DFT results

With DFT (r2SCAN), we obtain for BaB$_{4}$O$_{7}$ (space group R32, rhombohedral) an E$_{f}$ of -2.70 eV/atom.
With r2SCAN+U, with HSE06's ε∞, we obtain for V$_{2}$TaO$_{6}$ (space group P1, triclinic) a low-frequency dielectric constant of 16.5.
With DFT (r2SCAN), we obtain for RbAuZn (space group P-3m1) a theoretical electronic band gap of 0.00 eV.
Calculations on YB$_{2}$C$_{2}$ (space group I4/mcm, tetragonal) (spin-orbit: if heavy) with phonons alone in r2SCAN, at 300 K yield a phonon contribution to the electrical resistivity at 300 K of 14.83 μΩ·cm and a r2SCAN electron mean free path at 300 K, including any spin-orbit correction of 10.5 nm.
With Boltzmann equation in the hybrid HSE06, we obtain for HfGd$_{2}$O$_{5}$ (space group Cmcm, orthorhombic) (remark: without scattering by spins) a lattice thermal conductivity anisotropy ratio κ$_{max}$/κ$_{min}$ at 300 K (BTE, HSE06) of 1.65, a lattice thermal conductivity along the least conductive direction at 300 K (BTE, HSE06) of 7.15 W/m-K and an average lattice thermal conductivity at 300 K (HSE06) of 9.7 W/m-K.
Calculations on SrO2 (space group C2/c) with rev-vdW-DF2 yield a cell volume per atom of 14.7 Å^3/atom. As measured, SrO2 (I4/mmm) has a volume of 13.76 Å³/atom (diffraction).
Calculations on YAlGe (space group P63/mmc) with DFT (r2SCAN) yield a bulk modulus K of 81 GPa.
Calculations on Cs₂TeSeS (space group Cc, #9) with DD-RSH-CAM with spin-orbit coupling yield a theoretical bandgap difference (lowest direct − fundamental, DD-RSH-CAM) of 0.02 eV.
With DFT (r2SCAN), we obtain for CdScSbTe (space group P6$_{3}$mc, hexagonal) a magnetization M of 0.00 μB/atom.
With r2SCAN+rVV10, we obtain for Hf$_{2}$O$_{3}$Se (space group P2$_{1}$, monoclinic) an E$_{f}$ of -3.12 eV/atom.
With r2SCAN with the gap of HSE06, with independent particles, we obtain for SnTi$_{4}$PbBa$_{2}$O$_{12}$ (space group Pmm2, orthorhombic) a max. principal RI (λ = 532 nm) of 2.54.
Calculations on La2MgO4 (space group Pbam) with hybrid DFT (HSE06) yield a theoretical electronic band gap of 3.69 eV.
With r2SCAN+U, we obtain for ordered Na$_{0.5}$Li$_{0.5}$MoO$_{2}$ (space group C2/m, monoclinic) a bulk modulus K of 105 GPa.
Calculations on NiHoC$_{2}$ (space group Amm2, orthorhombic) with DFT (PBEsol) yield an electrical resistivity at 300 K of 64.4 μΩ·cm.
Calculations on Th$_{3}$YC$_{2}$As$_{2}$ (space group R-3m, rhombohedral) with DFT (r2SCAN) yield a logarithmic average phonon frequency ω$_{log}$ in r2SCAN of 19.8 meV, a λ$_{L}$ (clean limit, r2SCAN) of 91 nm, an intrinsic coherence length ξ$_{0}$ from r²SCAN of 797 nm and a λ$_{ep}$⟨(ħω)²⟩ with the r²SCAN functional of 319 meV².
Calculations on Bi$_{4}$Ba$_{3}$O$_{12}$ (space group Im-3m, cubic) with r2SCAN+rVV10, for the best-conducting or the mean polarisation yield a lowest plasmon energy for the electric field along the most conductive direction or averaged over directions of 1.69 eV.
Calculations on CuPbTlSiO$_{4}$ (space group P2$_{1}$/c, monoclinic) with r2SCAN+U yield a magnetization M of 0.00 μB/atom.
Calculations on ordered Sn$_{0.5}$Ge$_{0.5}$Te (space group R3m, rhombohedral) with r2SCAN+rVV10 yield an E$_{f}$ of -0.15 eV/atom.
With DFT (r2SCAN), we obtain for ordered ScGa$_{0.4}$Al$_{2.6}$ (space group P4/m, tetragonal) a cell volume per atom of 17.0 Å^3/atom.
Calculations on the (001) surface of CaIn5Pb2 (space group P4/mmm) with DFT (r2SCAN) yield a specific surface energy of 0.30 J m⁻².
Calculations on Ge4Se (space group Immm) with DFT (r2SCAN) yield a rigidity modulus of 24 GPa and a modulus of elasticity of 61 GPa.
With r2SCAN+U, we obtain for W$_{18}$TiO$_{38}$ (space group P3, trigonal) a cell volume per atom of 11.0 Å^3/atom.
Calculations on rutile NbO$_{2}$(100) surface with r2SCAN+rVV10 yield an E$_{vac}$ − E$_{F}$ of 4.61 eV.
With DFT (r2SCAN), we obtain for Y$_{2}$Si$_{7}$O$_{2}$ (space group R-3m, rhombohedral) a rigidity modulus of 69 GPa and a modulus of elasticity of 170 GPa.
With an optimally tuned hybrid, we obtain for CaB$_{2}$O$_{4}$ (space group P6/mcc, hexagonal) a theoretical electronic band gap of 9.13 eV.
With r2SCAN+rVV10, we obtain for Sn$_{2}$Sr$_{6}$NF (space group Fm-3m, cubic) a bulk modulus K of 43 GPa.
With DFT (r2SCAN), we obtain for V$_{3}$SrO$_{9}$ (space group C222$_{1}$, orthorhombic) (remark: the magnetic order is undecided) a magnetization M of 0.08 μB/atom.
With HSE06, on the structure from r2SCAN+U, of the electrons alone, at long wavelengths, we obtain for V$_{3}$Nb$_{3}$O$_{8}$ (space group P2$_{1}$/m, monoclinic) a n$_{HSE06}$ of 3.202 and an optical birefringence from the HSE06 hybrid functional of 1.430.
Calculations on Ni$_{12}$B$_{3}$P (space group Pm, monoclinic) with DFT (PBEsol) yield a cell volume per atom of 9.5 Å^3/atom.
With DFT (r2SCAN), we obtain for Co$_{5}$Te$_{8}$ (space group P-3m1, trigonal) a fully quasi-harmonic mean linear thermal expansivity at T = 300 K computed with r2SCAN of 13.3 ×10⁻⁶ K⁻¹, a proportion of the positive part of the thermal expansion coefficient α at 300 K cancelled by phonons with Grüneisen parameter γ < 0, from the r2SCAN functional of 0.00 % and a mean linear CTE mismatch with 21 × 10⁻⁶/K at 300 K (r2SCAN) of 8.6 ×10⁻⁶ K⁻¹.
With DFT (r2SCAN), we obtain for ScSbO$_{4}$(10-1) surface (space group P2/c, monoclinic) a specific surface energy of 1.44 J m⁻².
Calculations on MgBi$_{2}$Te$_{4}$ (space group R-3m, rhombohedral) with r2SCAN's bands fitted to HSE06's (with spin-orbit coupling) yield a band-gap energy of the bands employed, from HSE06 with spin-orbit coupling (SOC) of 0.24 eV.